Formula; Symmetry; Case; Method; Remark; Atomic volume [Å^3/atom]; observed
ordered Al1.5Ga0.5NAs; Amm2; -; LDA; -; 15; -
AlCrMn; P4/nmm; -; LDA; -; 11; -
Zr3S5Te; P3m1; -; r2SCAN+D3(BJ); -; 24; -
RbIF6; R-3; -; r2SCAN+D3(BJ)-ATM; -; 17; -
GaNiTa; F-43m; -; LDA; -; 15; -
MgCa4Ba; P4/mmm; -; GGA-PBEsol; -; 40; -
scandium(III) selenide (Sc2Se3); P21/m; -; LAK; -; 26; -
cubic spinel cadmium indate; -; -1% strain applied along the [001] axis; PBE0; -; 14; unstrained CdIn2O4 (Fd-3m): volume 13.75 Å³/atom (diffraction)
xenon difluoride (XeF2); I4/mmm; pressurized to 4 GPa; rVV10; -; 18; -
Ni2CoIn3; Cmmm; -; GGA-PBEsol; -; 17; -
Mg2HgO3; C2/m; -; CAM-B3LYP+SOC; -; 12; -
ordered Al0.5In0.5Te0.5S2.5; P1; -; GGA-PBEsol; -; 25; -
ordered Ga0.5Al0.5As; P21/m; -; PET-OMAD-S (machine-learned potential); -; 23; -
MgHg2MnTe4; P-4m2; -; r²SCAN; not the ground state; 34; -
BiMgSbF8; Cm; -; r2SCAN+D4+SOC; -; 14; -
ordered Ba0.5Sr0.5Ru2GeAs0.5P0.5; Amm2; -; SCAN+rVV10; -; 19; -